Crystal; Symmetry; Case; Theory; Remark; Result; experiment
ScIn2N3; P-3m1; -1.5% biaxial strain in the (0001) plane, other dimensions held; PBE0; -; calculated band gap 3.07 eV; -
HfPd2Au; No. 139; -; HSE06; -; formation energy -0.87 eV/atom; -
TaNbAsP; No. 44; -; r²SCAN-L; -; volume 16.8 Å³/atom; -
CdAc2O4; I4/mmm; -; N12; -; lowest optical phonon at the zone centre (negative if imaginary) -128.7 cm⁻¹; -
CaCd2ZnTe4; No. 160; -; LDA; -; mean electron effective mass 0.10 m_e; -
Mg3Zn3S2Se4; No. 8; -; HSE06; -; "lattice constant a 14.97 Å; lattice constant b 4.060 Å; lattice constant c 9.633 Å; density 3.812 g/cm³; mean distance to the nearest neighbour 2.431 Å; β of the conventional cell 105.1 °"; -
Ca4MgTe3S2; Imm2; -; HISS; -; calculated band gap 2.83 eV; -
Sc2InBN4; No. 160; -; PBEsol; without LO-TO splitting; highest zone-center phonon frequency 714 cm-1; -
Zr3RhAl3Ge2; No. 189; -; PET-OMat-S (machine-learned potential); -; "shear modulus (Hill average) 47.43 GPa; Young's modulus (Hill average) 126.0 GPa; elastic constant C11 161.8 GPa; elastic constant C12 101.7 GPa; elastic constant C13 97.93 GPa; elastic constant C33 185.3 GPa"; -
LiCa4B3N6; No. 229; -; LDA; -; volume 12.0 Å³/atom; volume = 12.86 Å³/atom (diffraction)
BeHgCdS3; Imm2; -; PBEsol; -; bulk modulus 70 GPa; -
ZnHgSeTe; No. 156; +3% (001) biaxial strain, out-of-plane dimension fixed; PBEsol; -; lowest optical phonon at the zone centre (negative if imaginary) 22.46 cm⁻¹; -
SrZn4S5; No. 12; -; PBEsol; -; calculated band gap 1.13 eV; -
NaZn2GaO4; No. 121; +2% (110) biaxial strain, out-of-plane dimension fixed; CHGNet 0.3.0 (machine-learned potential); -; "energy relative to the unstrained cell 6.595 meV/atom; mean in-plane stress, positive in tension 3.872 GPa"; -
Sc4SiSe3; I4/mmm; -1% uniaxial strain along [100]; HSE06; -; volume 20.1 Å³/atom; -
PbWO4; I41/a; on the lattice of CaWO4; r²SCAN+rVV10; -; calculated smallest direct gap 2.837 eV; unstrained PbWO4 (scheelite, I41/a): band gap = 3.9 eV